Calculations on CoTiGe (P63/mmc, No. 194) with MACE-MPA-0 (machine-learned potential) yield an enthalpy of formation of -0.56 eV/atom.
With HSE06+D3(BJ), we obtain for Nb3TiSSe7 (P3m1, No. 156) (remark: doubtful: it includes the strain energy of another functional's geometry) an enthalpy of formation of -1.02 eV/atom.
Calculations on Cd2AgCu3Si2S8 (C2, No. 5) with OFR2 (remark: doubtful: it includes the strain energy of another functional's geometry) yield an enthalpy of formation of -0.56 eV/atom.
Calculations on SnCuAg2 (P3m1, No. 156) with DFT-LDA yield a N(E) within ~0.2 eV of EF of 0.353 states/eV per atom.
Calculations on CdHgZn2S4 (Aem2) with HSE06 hybrid DFT yield a calculated density of 5.240 g/cm3, an average nearest-neighbor distance of 2.400 angstrom, a cell parameter a of 8.045 angstrom, a unit-cell edge length b of 8.005 angstrom and a lattice constant c of 11.26 angstrom.
Calculations on TiBaSe3 (P3m1, No. 156) with DFT (PBEsol) yield an average volume per atom of 26.1 Å3/atom.
When ZrS2 (P-3m1) is measured, the bulk modulus is 32.7 GPa (powder, synchrotron XRD without pressure medium). Calculations on 1T-ZrS2 with r²SCAN+D3(BJ) yield a compression modulus of 38 GPa.
With DFT-LDA, we obtain for Mo (Im-3m, No. 229) ((111) plane strained biaxially by -0.75%) a N(E) within ~0.2 eV of EF of 0.629 states/eV per atom and an average band velocity magnitude at EF of 7.902 10⁵ m/s.
With rev-vdW-DF2, we obtain for Zr3HfS3Se5 (Cm, No. 8) (strained +1.5% in shear between [010] and [100]) a strain energy of 0.205 meV atom⁻¹ and a shear stress σs of 0.183 GPa.
Calculations on TiCa4Ba2O8 (I4/mmm, No. 139) with rigid-ion Morse (force field) yield an elastic modulus C44 of 24.43 GPa, a VRH Poisson's ratio of 0.285, a longitudinal sound velocity vl (polycrystalline) of 5.648 km/s, a transverse acoustic velocity vT in polycrystalline form of 3.099 km/s and a Debye temperature derived from elastic moduli of 404.2 K.
With DFT (PBEsol), we obtain for Sc2Ir3PdSi4 (P-4m2) a calculated density of 9.367 g/cm3, an average nearest-neighbor distance of 2.480 angstrom, a cell parameter a of 3.969 angstrom, a lattice constant c of 9.965 angstrom and an average Sc-site bond length (16 nearest neighbors) of 3.109 angstrom.
With MACE-MPA-0 (machine-learned potential), we obtain for ordered CdSe0.2Te0.8 (I-4, No. 82) an enthalpy of formation of -0.52 eV/atom.
Calculations on Cu3Au-type Mn3Ge with r2SCAN meta-GGA yield an average volume per atom of 13.6 Å3/atom.
Calculations on CuGePSe (R3m, No. 160) ((10-10) plane strained biaxially by +0.75%) with HSE06 hybrid DFT yield a N(E) within ~0.2 eV of EF of 0.034 states/eV per atom.
Calculations on Cu2CdSnSe4 (Aem2) with r2SCAN meta-GGA yield an enthalpy of formation of -0.38 eV/atom.
With MACE-MPA-0 (machine-learned potential), we obtain for Zn4Pt5Co (P4/mmm, No. 123) (remark: without LO-TO splitting) a highest phonon wavenumber at q = 0 (without LO–TO splitting) of 210 1/cm.